r2SCAN+D3(BJ)-ATM gives LiSbS2 (Pnma) a volume of 21.9 Å³ per atom. DFT (PBEsol) gives Al3NAs2 (Imm2) a volume of 17.7 Å³ per atom. r2SCAN meta-GGA predicts that ordered Hg0.5Zn0.5Te (P3m1) has a calculated band gap of 0.29 eV. HSE06 hybrid DFT gives Cu3Ni2Hf (Cmmm) a density of states within about 0.4 eV of the Fermi level of 0.398 states/eV per atom. DFT (PBEsol) gives Au2Pt (C2/m) a volume of 16.3 Å³ per atom. In the lab, Lu2O3 (Ia-3) at ambient pressure shows a band gap of 5.5 eV. HSE12+SOC gives Lu2O3 (P-3m1) (at 8 GPa) a calculated smallest direct gap of 6.327 eV. SevenNet-l3i5 (machine-learned potential) predicts that WRu3C4 (R3m) has a lowest optical phonon at the zone centre (negative if imaginary) of -55.51 cm⁻¹. HSE06 hybrid DFT predicts that Hf6CuAg5 (Cmm2) has a density of states within about 0.4 eV of the Fermi level of 0.428 states/eV per atom. PET-OMAD-S (machine-learned potential) gives AlIn2PAs2 (Cm) a bulk modulus of 62 GPa. Measurements on SnO2 (P42/mnm) find a highest zone-centre phonon of 781 cm⁻¹ (Raman). DFT (PBEsol) gives anatase-type stannic oxide (remark: without LO-TO splitting) a highest zone-center phonon of 725 cm⁻¹. DFT (PBEsol) predicts that Rh3Ru (P4/mmm) has a formation energy of 0.01 eV per atom. DFT (PBEsol) gives ordered Cd0.25Hg0.5Zn0.25Te (Pmm2) a shear modulus (Hill average) of 15.51 GPa, a Young's modulus (Hill average) of 41.54 GPa, a Poisson's ratio (Hill average) of 0.339, a longitudinal speed of sound in a polycrystal of 3.035 km/s, a transverse speed of sound in a polycrystal of 1.497 km/s and an elastic Debye temperature of 156.5 K. GW (G0W0@PBE) predicts that CuNa5Sb2 (R-3m) has a calculated band gap of 0.85 eV. DFT (PBEsol) predicts that NaLi2P (R3m) has a bulk modulus of 26 GPa. PET-OMat-S (machine-learned potential) predicts that Cd2MgSSe2 (P3m1) has a shear modulus (Hill average) of 32.52 GPa, a Young's modulus (Hill average) of 83.32 GPa, an elastic constant C11 of 108.5 GPa, an elastic constant C12 of 41.69 GPa, an elastic constant C13 of 40.86 GPa and an elastic constant C33 of 107.1 GPa. PBEsol+SOC predicts that IrDySi3 (I4mm) (-2% uniaxial strain along [100]) has a magnetic moment of 0.90 μB per atom.